crystal	symmetry	observed	functional	enthalpy of formation [eV atom⁻¹]
ordered Ti0.5Zr0.5O2	Cmmm	ZrTiO4 (alloy, Pbcn): formation enthalpy -2024 kJ/mol (298 K, oxide-melt solution calorimetry)	DFT-PBE	-3.2
RuPtAgAl	F-43m	-	DFT-r2SCAN	-0.2